Calculated properties

At the HSE06 hybrid DFT level, a nitrogen atom occupying an oxygen lattice site in AlLa3O (Pm-3m) (1 out of 8) shows a mean density of states in a window of roughly ±0.4 eV centred on EF of 0.448 states/eV per atom.
According to DFT-LDA, a gallium atom occupying a tin lattice site (next to 6 S) in SnZrS2Te2 (P3m1) (1 out of 8) has a mean density of states in a window of roughly ±0.4 eV centred on EF of 0.336 states/eV per atom.
According to r2SCAN meta-GGA, Mg3Y3AuAgCu (P3) has a mean density of states in a window of roughly ±0.4 eV centred on EF of 0.752 states/eV per atom.
According to HSE06 hybrid DFT, NiRu (P3m1) has a mean density of states in a window of roughly ±0.4 eV centred on EF of 0.704 states/eV per atom.
According to DFT-LDA, Cu6InO8 (Fm-3m) has a mean density of states in a window of roughly ±0.4 eV centred on EF of 0.438 states/eV per atom.
At the r2SCAN meta-GGA level, LaNiRuGe2 (I-4m2) shows a mean density of states in a window of roughly ±0.4 eV centred on EF of 0.595 states/eV per atom.
According to optB88-vdW, a neutral H interstitial in Ti2TaB6 (P-31m) (27-atom cell) has a mean density of states in a window of roughly ±0.4 eV centred on EF of 0.237 states/eV per atom.
According to r2SCAN meta-GGA, a tantalum atom occupying a calcium lattice site in GaPd3Ca2 (R-3m) (x_Ta = 6.25%) has a mean density of states in a window of roughly ±0.4 eV centred on EF of 0.438 states/eV per atom.
According to BEEF-vdW, Ta3B2 (P4/mbm) has a mean density of states in a window of roughly ±0.4 eV centred on EF of 0.290 states/eV per atom.
At the SOGGA level, a neutral Mg vacancy (next to 3 Ga, 3 In and 8 Mg) in Mg7In2Ga (P3m1) (40-atom cell) shows a mean density of states in a window of roughly ±0.4 eV centred on EF of 0.358 states/eV per atom.
At the HSE06 hybrid DFT level, a neutral missing titanium atom (site 4 of 4) in AlCu3Ti4 (P4mm) (32-site supercell) shows a mean density of states in a window of roughly ±0.4 eV centred on EF of 0.396 states/eV per atom.
In experiments on Co2LaP2 (I4/mmm), the ordered moment is 0.44 μB (for Co, by neutron diffraction, on a polycrystal). At the GGA-PBEsol level, ThCr2Si2-type Co2LaP2 (I4/mmm) shows a mean density of states in a window of roughly ±0.4 eV centred on EF of 0.779 states/eV per atom and a highest spin magnetic moment among all atomic sites of 0.392 μ_B.
At the HSEsol level, orthorhombic PdTi martensite shows a mean density of states in a window of roughly ±0.4 eV centred on EF of 0.751 states/eV per atom.
At the r²SCAN+rVV10 level, a gold atom occupying a platinum lattice site in PtNb2Si2 (P4/mbm) (1 out of 6) shows a mean density of states in a window of roughly ±0.4 eV centred on EF of 0.528 states/eV per atom.
According to HSE06 hybrid DFT, Sc4Sb2PS (P2/m) has a mean density of states in a window of roughly ±0.4 eV centred on EF of 0.274 states/eV per atom.
According to r²SCAN+rVV10, CuWTi2 (P4/mmm) has a mean density of states in a window of roughly ±0.4 eV centred on EF of 0.942 states/eV per atom.
At the DFT-LDA level, Bi2In4Ba (P4_2/mnm) shows a mean density of states in a window of roughly ±0.4 eV centred on EF of 0.489 states/eV per atom.
According to HISS, a neutral missing iridium atom in InIr2Sc (P4/mmm) (32-site supercell) has a mean density of states in a window of roughly ±0.4 eV centred on EF of 0.205 states/eV per atom.
According to HSE06 hybrid DFT, a vanadium atom occupying a zirconium lattice site in TaZrC2 (R-3m) (1 out of 8) has a mean density of states in a window of roughly ±0.4 eV centred on EF of 0.237 states/eV per atom.
At the r2SCAN meta-GGA level, a neutral missing tin atom in Sn2Ag6Sr (P4/mmm) (36-site supercell) shows a mean density of states in a window of roughly ±0.4 eV centred on EF of 0.327 states/eV per atom.
According to r²SCAN+D3(BJ), a neutral tellurium interstitial in Pt2Ti2Se5Te3 (P3m1) (36-site supercell) has a mean density of states in a window of roughly ±0.4 eV centred on EF of 0.379 states/eV per atom, a spin polarization around the Fermi energy of 11.20 %, a net spin magnetization integrated over the cell of 0.763 μ_B and a highest spin magnetic moment among all atomic sites of 0.540 μ_B.
At the DFT-LDA level, a neutral S-on-Se antisite (site 2 of 4) in TaPt2S2Se4 (P3m1) (36-atom cell) shows a mean density of states in a window of roughly ±0.4 eV centred on EF of 0.272 states/eV per atom.
At the SOGGA level, Sc5P4O (I4) shows a mean density of states in a window of roughly ±0.4 eV centred on EF of 0.213 states/eV per atom.
According to r2SCAN meta-GGA, a neutral Ge vacancy (next to 3 Hf and 6 Ti) in HfTiGe (P31m) (27-atom cell) has a mean density of states in a window of roughly ±0.4 eV centred on EF of 0.627 states/eV per atom.